First-principles data

Compound, Symmetry, System, lab value, Theory, Remark, Result
Nb2CrTiC4, No. 12, -, -, MS1, -, magnetic moment per atom 0.26 Bohr magnetons per atom
Zr2HfS3Te3, No. 8, under biaxial strain of -2.4% in the (001) plane, -, r²SCAN+D3(BJ), -, largest S–ligand distance in the first coordination shell 2.574 Å; strain perpendicular to the (001) plane 1.353 %
PtRu, No. 123, -, -, PBEsol, -, density of electronic states g(E) within roughly 0.2 eV on either side of the Fermi level 1.359 states/eV per atom; average electron speed at the Fermi level 4.967 10⁵ m/s
magnesium metastannate, No. 99, -, -, rev-vdW-DF2, -, average volume per atom 13.9 Å³ per atom
KrF2, I4/mmm, at 4 GPa, -, HSEsol+SOC, -, calculated lowest direct bandgap 4.828 eV
Sb3Te4, P63/m, -, -, rMS-RPBEl, doubtful: it includes the strain energy of another functional's geometry, ΔHf 0.05 eV/atom
Mn2YBaO6, No. 123, -, -, MACE-MPA-0 (machine-learned potential), -, compression modulus 157 GPa
Ga3ZnLa, No. 119, [100]–[001] shear strain: +5.4%, -, HSE06, -, calculated E_gap 0.00 eV
LiNi4Sc, No. 216, -, -, r2SCAN, -, density of electronic states g(E) within roughly 0.2 eV on either side of the Fermi level 0.874 states/eV per atom
ordered CaNiSi0.75Ge0.25, No. 146, under biaxial strain of +1.5% in the (0001) plane, -, r2SCAN, -, lattice parameter a 8.800 Å; c lattice constant 10.46 Å; mass density 3.920 g/cm³; mean nearest-neighbor separation 2.457 Å; shortest bond length from Ca to its first coordination sphere 2.905 Å; largest Ca–ligand distance in the first coordination shell 3.811 Å
Pt6Zr2B, No. 225, -, -, WC, -, density of electronic states g(E) within roughly 0.2 eV on either side of the Fermi level 1.113 states/eV per atom
Ag6InSn, P-6m2, -, -, LDA, -, calculated E_gap 0.00 eV
Nb6CoPt, Pm-3, -, -, PET-OMat-S (machine-learned potential), -, lowest zone-center optical phonon frequency (negative if imaginary) 117.0 cm-1
MnAg2TeO6, No. 146, -, -, PBE0-1/3, -, optical absorption threshold at 10 per micron 4.514 eV; reflectance at 589 nm 13.33 %; real refractive index (589 nm) 2.150; extinction coefficient at 589 nm 0.000; real refractive index (193 nm) 2.203; extinction coefficient at 193 nm 0.805
C52H32N6, No. 2, external pressure of 1 GPa, "C52H32N6 (P-1) at ambient pressure: volume = 10.63 Å³/atom (295 K, diffraction)", rVV10, -, average volume per atom 9.5 Å³ per atom
rock-salt zinc sulfide, No. 225, -, "ZnS (16-layer polytype, P63mc): volume = 19.78 Å³/atom (diffraction)", LDA, -, average volume per atom 15.3 Å³ per atom
SnGaTi4, No. 187, under biaxial strain of +0.5% in the (0001) plane, -, r2SCAN, -, strain perpendicular to the (0001) plane -0.225 %
CSe2, P42/mnm, at 4 GPa, -, SOGGA, -, electron effective mass m* 0.56 m_e
PtFeHfSi2, No. 119, -, -, r²SCAN-L, -, average volume per atom 14.6 Å³ per atom
Mn2LaBaS5, No. 123, external pressure of 4 GPa, -, PBEsol+DMFT, -, largest screened d-shell local moment in the paramagnetic phase 3.640 μB; largest equal-time local magnetic moment of any d shell 3.796 μB
MgHg2Hf3Ti3Ag3, Cmm2, +0.5% uniaxial strain along [010], -, PBEsol, -, average volume per atom 18.6 Å³ per atom
Sc2KRbP2O, No. 107, -, -, vdW-DF-C09, -, density of electronic states g(E) within roughly 0.2 eV on either side of the Fermi level 0.196 states/eV per atom
SrAuAgO2, No. 15, -, -, LDA, -, average volume per atom 16.2 Å³ per atom
Al2Ti, No. 59, "+1.5% (001) biaxial strain, out-of-plane dimension fixed", -, r2SCAN, -, mean nearest-neighbor separation 2.806 Å; shortest bond length from Ti to its first coordination sphere 2.798 Å; largest Ti–ligand distance in the first coordination shell 3.130 Å